Computed values

## SnZnS2 [P63mc]
evGW0@r2SCAN results
calculated band gap: 1.78 eV

## AlB2-type chromium diboride, +3% biaxial strain parallel to (0001)
vdW-DF-cx results
calculated band gap: 0.00 eV
experiment: unstrained CrB2 (P6/mmm): band gap = 0 eV (a metal, no gap)

## HfZrS2Te2, sheet, +1.5% uniaxial strain in its plane, at right angles to a shortest lattice vector, other dimensions held
DFT-LDA results
calculated band gap: 0.00 eV

## Pb2SeTe [No. 31]
GW (G0W0@r2SCAN) results
calculated band gap: 0.98 eV
experiment: PbSe0.5Te0.5 (alloy, Fm-3m): band gap = 0.3 eV (300 K, optical gap)

## BaCuTeO6 [No. 149]
DFT (PBEsol) results
calculated band gap: 0.00 eV

## YSc2GaN4 [No. 1], ordered, space group P1, 50% unlike pairs
HSE06 hybrid DFT results
calculated band gap: 1.76 eV

## Ni4Co2AuIn3 [No. 6], -0.75% biaxial strain parallel to (001)
r2SCAN meta-GGA results
calculated band gap: 0.00 eV

## Re3ZrS4Te4 [R3m]
r2SCAN meta-GGA results
calculated band gap: 0.00 eV

## Cu4Si [No. 87], +1% strain along the [110] axis, no transverse cell relaxation
DFT (PBEsol) results
calculated band gap: 0.00 eV

## C4H5NO4S [No. 2], +1% biaxial strain parallel to (100)
HISS results
calculated band gap: 5.39 eV

## RbAlS2 [Immm]
TASK results
calculated band gap: 5.60 eV

## AgTeS2 [No. 31]
DFT-LDA results
calculated band gap: 0.00 eV